First-principles data

In the lab, unstrained AgInTe2 (I-42d) shows a volume of 33.02 Å³/atom (diffraction).
Q: What does r2SCAN+SOC give for silver indium ditelluride (I-42d, No. 122) (biaxially strained by -2.4% in the (100) plane)?
A: The volume is 33.5 Å³ per atom.

Task: estimate the rev-vdW-DF2 result for Bi2Ca2SSr2 (I4/mmm, No. 139).
Answer: volume 34.0 Å³ per atom

Task: estimate the DFT (LDA) result for Pb2SSe (C2/m, No. 12).
Answer: volume 25.8 Å³ per atom

In experiments on NiO (Fm-3m), the volume is 9.08 Å³/atom (diffraction).
Q: What does DFT (LDA) give for nickelous oxide (R-3m, No. 166)?
A: The volume is 8.4 Å³ per atom.

Q: What does PET-OMat-S (machine-learned potential) give for zinc-blende cobalt mononitride?
A: The volume is 9.6 Å³ per atom.

Task: estimate the MACE-MPA-0 (machine-learned potential) result for NPdSc3 (I4/mcm, No. 140).
Answer: volume 16.8 Å³ per atom

Task: estimate the EAM (force field) result for PtW (Pmma, No. 51).
Answer: volume 16.8 Å³ per atom

Measurements on unstrained BN (F-43m) find a volume of 5.91 Å³/atom (diffraction).
Q: What does PET-OMat-S (machine-learned potential) give for w-boron nitride (P6_3mc, No. 186) (-3% uniaxial deformation along [11-20])?
A: The volume is 5.8 Å³ per atom.

In experiments on B2Co3Gd (P6/mmm), the volume is 11.15 Å³/atom (diffraction).
Task: estimate the LDA+U result for B2Co3Gd (P6/mmm, No. 191).
Answer: volume 10.4 Å³ per atom

Measurements on unstrained Co2FeGa (Fm-3m) find a volume of 11.80 Å³/atom (diffraction).
Q: What does mBEEF give for full-Heusler Co2FeGa (biaxially strained by +2.4% in the (001) plane)?
A: The volume is 11.6 Å³ per atom.

Task: estimate the hybrid DFT (HSE06) result for Pt3Sc2Zn (P-3m1, No. 164).
Answer: volume 16.6 Å³ per atom

Q: What does SevenNet-l3i5 (machine-learned potential) give for MgPtIn (I4mm)?
A: The volume is 18.3 Å³ per atom.

Task: estimate the TM result for HfV4W (F-43m, No. 216).
Answer: volume 15.0 Å³ per atom

In experiments on unstrained NiMn (Pm-3m), the volume is 13.23 Å³/atom (diffraction).
Task: estimate the DFT-PBEsol result for B2 NiMn (Pm-3m) (+3% uniaxial strain along [111]).
Answer: volume 12.0 Å³ per atom

Q: What does MS0 give for Rb2Na2HfTe4 (C222)?
A: The volume is 42.8 Å³ per atom.

Task: estimate the WC result for GaLiPdTi (F-43m, No. 216).
Answer: volume 14.0 Å³ per atom

Q: What does PET-OMAD-S (machine-learned potential) give for GeN4SiZn2 (Pm, No. 6)?
A: The volume is 11.0 Å³ per atom.

Q: What does hybrid DFT (HSE06) give for BaIr (R-3m)?
A: The volume is 36.4 Å³ per atom.

Q: What does DFT (r2SCAN) give for BaLi2P2Sr (P-3m1, No. 164)?
A: The volume is 23.8 Å³ per atom.

Q: What does vdW-DF3-opt2 give for AlInP2 (Pmn2_1, No. 31)?
A: The volume is 23.2 Å³ per atom.

Task: estimate the DFT-PBEsol result for AlGa5Sb6 (P3m1, No. 156).
Answer: volume 28.6 Å³ per atom

Q: What does DFT-PBEsol give for Y4C3 (I-43d)?
A: The volume is 16.8 Å³ per atom.

Q: What does rVV10 give for BiSbTe3 (P2/m, No. 10) (at a pressure of 0.5 GPa)?
A: The volume is 34.7 Å³ per atom.

Experiment gives ZnTe (P63mc) a volume of 27.59 Å³/atom (diffraction).
Q: What does SCAN+rVV10 give for wurtzite zinc telluride (P6_3mc, No. 186)?
A: The volume is 27.8 Å³ per atom.

Q: What does r2SCAN+rVV10 give for TiSn3Te4S4 (P2/m)?
A: The volume is 27.3 Å³ per atom.

Task: estimate the EAM (force field) result for AgPtCuAl (Pmmm) (remark: doubtful: it relaxed to a cell whose proportions differ from the given one's by over 8%).
Answer: volume 14.6 Å³ per atom

Q: What does hybrid DFT (HSE06) give for AlNbRu (P-6m2, No. 187)?
A: The volume is 15.4 Å³ per atom.

Q: What does DFT (r2SCAN) give for K2ScInO4 (P2/m)?
A: The volume is 14.1 Å³ per atom.

Task: estimate the optB88-vdW result for Ge4TaV (C2/m, No. 12) (at a pressure of 20 GPa).
Answer: volume 14.3 Å³ per atom

In the lab, AlO4W (C2/m) shows a volume of 9.78 Å³/atom (diffraction).
Task: estimate the r2SCAN-L result for AlO4W (Cmmm, No. 65).
Answer: volume 10.0 Å³ per atom

Task: estimate the DFT-PBEsol result for La6Sb3Se2S (C2/m) (-1.5% uniaxial strain along [010]).
Answer: volume 29.8 Å³ per atom

Experiment gives unstrained CoPt3 (Pm-3m) a volume of 14.06 Å³/atom (diffraction).
Q: What does hybrid DFT (HSE06) give for L12-ordered CoPt3 (biaxially strained by +1.5% in the (001) plane)?
A: The volume is 14.8 Å³ per atom.